Computed values

r²SCAN+rVV10 gives ZrBi₂ (space group I4/mmm) a calculated bandgap energy of 0.00 eV.
HSE06 gives Cs₂Cd₂S₃ (space group C2/m) a calculated bandgap energy of 2.42 eV.
DD-RSH-CAM with spin-orbit coupling predicts that perovskite lanthanum tungsten nitride has a calculated bandgap energy of 1.74 eV. In experiments on LaWN3 (R3c), the band gap is 1.2 eV (powder).
DD-r²SCANH with spin-orbit coupling gives BaZn2O3 (space group Immm) a calculated bandgap energy of 4.03 eV.
an optimally tuned hybrid with spin-orbit coupling predicts that stannite-type Cu₂CdSiTe₄ has a calculated bandgap energy of 1.25 eV.
an optimally tuned hybrid with spin-orbit coupling gives Ca₅Zr₃F₂₂ (space group P2₁2₁2) a calculated bandgap energy of 10.85 eV.
HSE06 gives Sm3MnAlS7 (space group P63) (remark: 4f levels left out) a calculated bandgap energy of 2.84 eV.
r2SCAN predicts that CaRuGe (space group P4/nmm) has a calculated bandgap energy of 0.00 eV.
HSE06 predicts that KSrBAs₂O₈ (space group Cc) has a calculated bandgap energy of 6.03 eV.
HSE06 predicts that Cu₂CdSnSe₂S₂ (space group C2) has a calculated bandgap energy of 0.95 eV.
r²SCAN+U gives PdSeO₄ (palladium(II) selenate) (space group C2/c) a calculated bandgap energy of 1.68 eV.
r2SCAN gives Na₂ZnSiO₄ (sodium zinc orthosilicate) (space group Pc) a calculated bandgap energy of 3.88 eV.
HSE06 predicts that In₂GeSe (space group I4̄2d) has a calculated bandgap energy of 0.49 eV.
HSE06 predicts that BaBi₂O₆ (space group P3̄1m) has a calculated bandgap energy of 2.82 eV. Measurements on it find an optical gap of 2.6 eV (diffuse reflectance).
r²SCAN+U predicts that BiMnGaO5 (space group Pbam) has a calculated bandgap energy of 1.38 eV.
r2SCAN gives Sr₃Ta₂O₇ (space group I4/mmm) a calculated bandgap energy of 0.00 eV.